| Formula | Symmetry | Method | Remark | Highest Γ-point phonon frequency [1/cm] | lab value |
|---|---|---|---|---|---|
| calcium difluoride (CaF2) | Pnnm | DFT (r2SCAN) | without LO-TO splitting | 435 | CaF2 (fluorite, Fm-3m): highest zone-centre phonon = 320 cm⁻¹ (Raman spectroscopy) |
| Zr4PdZn | Cmmm | SevenNet-l3i5 (machine-learned potential) | without LO-TO splitting | 166 | - |